lithium hydroxide in R3m, -3% uniaxial deformation along [0001] by DFT-r2SCAN → atomic volume 7.4 Å3/atom; vs experiment: unstrained LiOH (P4/nmm): volume 9.08 Å³/atom (diffraction)
BiTiO3 in Pm-3m by DFT-PBEsol → atomic volume 12.1 Å3/atom
In3Ga2P5 in I-4m2, +2.4% uniaxial deformation along [100] by LAK → atomic volume 24.6 Å3/atom
BiSbS3 in R3m, -3% uniaxial strain along [1-100] by vdW-DF-cx → atomic volume 24.7 Å3/atom
sodium lanthanum titanate in P4/mmm, 12 GPa by PET-OMAD-S (machine-learned potential) → atomic volume 10.9 Å3/atom
Hf2VS6 in C2/m, +2.4% (010) biaxial strain by PBE+D3(BJ) → atomic volume 20.7 Å3/atom
In2Ga2PSb3 in Amm2, +2.4% biaxial strain in the (001) plane by PBE+D3 → atomic volume 30.4 Å3/atom
Ca2TiNbO6 in P4/mmm by SevenNet-0 (machine-learned potential) → atomic volume 12.6 Å3/atom
orthorhombic nickel germanide in Pnma, -0.75% (001) biaxial strain by DFT-PBE → atomic volume 13.6 Å3/atom; vs experiment: unstrained NiGe (Pnma): volume 13.40 Å³/atom (diffraction)
CuAl in P-6m2 by DFT-r2SCAN → atomic volume 13.3 Å3/atom; vs experiment: CuAl (C2/m): volume 14.03 Å³/atom (diffraction)
In5P4Sb in I-4m2, -1% uniaxial strain along [100] by GFN1-xTB (tight binding) → atomic volume 27.9 Å3/atom
Ge2Si in C2/m, +1% (001) biaxial strain by AM05 → atomic volume 22.4 Å3/atom